Calculated properties

Crystal	Space group	Case	measured	Method	Remark	Result
LiScO2	P3m1	on the lattice of LiAlO2	-	DFT (PBE)	-	calculated smallest direct gap 3.806 eV
ordered In0.5Ga0.5Se	-	nanosheet, -0.75% equibiaxial in-plane strain	-	DFT (r2SCAN)	doubtful	ionization energy 6.33 eV
Cr2Se3	R-3	+1.5% uniaxial strain along [0001]	unstrained Cr2Se3 (R-3): ordered moment 2.6 μB (for Cr, 6.5 K, quoted from the magnetic structure study of Adachi et al.)	DFT-LDA	-	density of states within about 0.2 eV of the Fermi level 0.178 states/eV per atom; largest spin moment on one atom 2.957 μB
VPbNaO4	Pnma, #62	-	-	PBE+U	-	largest spin moment on one atom 0.000 μB
Na3MnCPO7	P21/m	-	-	DFT-LDA	-	net magnetic moment 0.38 μB/atom
GeGa2Te4	I-4m2, #119	-	-	LAK	-	density of states within about 0.2 eV of the Fermi level 0.484 states/eV per atom
ordered Ga0.5Al0.5P0.375As0.625	Pm, #6	+1.6% axial strain in the [010] direction	-	DFT (PBEsol)	-	lattice constant a 6.786 Å; lattice constant b 4.004 Å; lattice constant c 12.93 Å; density 4.038 g/cm³; mean distance to the nearest neighbour 2.401 Å; shortest distance from P to its first shell of neighbours 2.364 Å
PbGe	R-3m	-	-	rev-vdW-DF2	-	formation energy 0.18 eV/atom